DFT results

r²SCAN run on ZnMn4Fe3N8 (P-4m2) finished: formation enthalpy = -0.30 eV atom⁻¹
r2SCAN+rVV10 run on Cs2HgZn2SiTe6(110) (C2/c) finished: surface energy σ = 0.27 J/m2
r²SCAN run on K3Pb5ThF17(10-2) (P1) finished: surface energy σ = 0.38 J/m2
HSE run on ordered PbSe0.5S0.5 (R-3m) finished: calculated band gap = 0.76 eV [measured: PbSe0.5S0.5 (alloy, Fm-3m): band gap 0.33 eV (300 K)]